{"formula": "Ge2Al2Te5", "sg": "P-3m1", "xc": "LDA", "atomic volume [Å³ per atom]": 26.0}
{"formula": "Sn2C5Si", "sg": "R3m", "xc": "GGA-PBE", "atomic volume [Å³ per atom]": 12.6}
{"formula": "WSSe", "sg": "P-3m1", "case": "(0001)-plane biaxial strain: -1.5%", "xc": "PBE+D3(BJ)", "atomic volume [Å³ per atom]": 18.2}
{"formula": "Al2NP", "sg": "P3m1", "case": "(10-10)-plane biaxial strain: +2.4%", "xc": "PBE+D3(BJ)", "atomic volume [Å³ per atom]": 15.3}
{"formula": "Ir2NiCuAl8", "sg": "C222", "xc": "SevenNet-0 (machine-learned potential)", "atomic volume [Å³ per atom]": 15.4}
{"formula": "LiAsNF", "sg": "R3m", "xc": "PBE+D3(BJ)", "atomic volume [Å³ per atom]": 12.1}
{"formula": "Ba2ScTaO6", "sg": "Pmm2", "xc": "SCAN", "atomic volume [Å³ per atom]": 14.0}
{"formula": "Li4OS", "sg": "P-43m", "xc": "PBEsol+D3(BJ)", "atomic volume [Å³ per atom]": 16.7}
{"formula": "Zr3Si3N8", "sg": "R3", "case": "(0001)-plane biaxial strain: +2.4%", "xc": "GGA-PBEsol", "atomic volume [Å³ per atom]": 12.1}
{"formula": "Sr2HfFeO6", "sg": "P4/mmm", "xc": "PET-OMat-S (machine-learned potential)", "atomic volume [Å³ per atom]": 13.0}
{"formula": "wurtzite AlN", "sg": "P63mc", "case": "+3.6% biaxial strain in the (0001) plane", "xc": "PET-MAD-S 1.6 (machine-learned potential)", "atomic volume [Å³ per atom]": 10.9, "experiment": "unstrained AlN (P63mc): volume 10.43 Å³/atom (diffraction)"}
{"formula": "tetragonal perovskite PbVO3", "case": "FM ordering", "xc": "LDA+U", "atomic volume [Å³ per atom]": 12.7, "experiment": "PbVO3 (P4mm): volume 13.53 Å³/atom (300 K, diffraction)"}